Computed values

formula  space group  case  method  V/N [Å3/atom]  lab value
Au3AsTe4  I-42m, tetragonal  ε_biax = +0.75% in the (001) plane  r2SCAN  30.8  -
CaMgO2  P4/nmm, tetragonal  -  PBEsol  12.6  -
Ta4WNb  P4/mmm, tetragonal  -  PET-MAD-S 1.6 (machine-learned potential)  17.7  -
NbNi8  I4/mmm, tetragonal  -  MACE-MPA-0 (machine-learned potential)  11.6  -
NaZnAsO4  I-4, tetragonal  -  PET-OMat-S+D3(BJ) (machine-learned potential)  15.1  -
C14 Be2V  P63/mmc, hexagonal  -  r2SCAN+D3(BJ)-ATM  9.5  -
Hf2Se4I3Br  P1  -  rVV10  31.5  -
BaSe3  P-421m  +2.4% uniaxial strain along [100]  r2SCAN  29.2  unstrained BaSe3 (P-421m): volume 28.15 Å³/atom (diffraction)
HfTaNbAl9  Fmm2  -  GAM  15.9  -
Lu3RhNi2  P4/mmm, tetragonal  -  SevenNet-l3i5 (machine-learned potential)  18.4  -
NiCuIn4  P4/mmm, tetragonal  under 3 GPa pressure  TM  19.0  -
Ca2MgPd2  C2/m, monoclinic  -  r2SCAN+D3(BJ)  22.1  -
AlB2P2As  I-4m2, tetragonal  ε_biax = +2% in the (001) plane  SevenNet-l3i5 (machine-learned potential)  15.0  -
BaSr2CaSe4  P2/m, monoclinic  -  r2SCAN  31.2  -
FeN  I4/mmm, tetragonal  -  LDA  7.7  FeN (F-43m): volume 9.99 Å³/atom (diffraction)
MgScTiCSn  Pmmm, orthorhombic  -  HISS  16.6  -
MgCdSe2  P-4m2  -2.4% biaxial strain in the (001) plane  MACE-MPA-0 (machine-learned potential)  28.1  -
Sb2AsS2  C2/m, monoclinic  under 1 GPa pressure  r2SCAN+D3(BJ)  23.7  Sb2AsS2 (C2/m) at ambient pressure: volume 24.04 Å³/atom (diffraction)
MgZn3O4  Cmmm, orthorhombic  uniaxially strained by -2.4% along [100]  PET-MAD-S 1.6 (machine-learned potential)  9.5  -
Ge5Sn  P-3m1, trigonal  -  GFN1-xTB (tight binding)  25.5  -
MoAg2  R-3m  -  HSE06  16.6  -
Sr2SiO4  I4/mmm, tetragonal  -  TM  12.1  -
rock salt GaSb  -  -  r2SCAN  23.6  -
KRbAg2O4  Amm2  at 7.5 GPa  AM05  15.8  -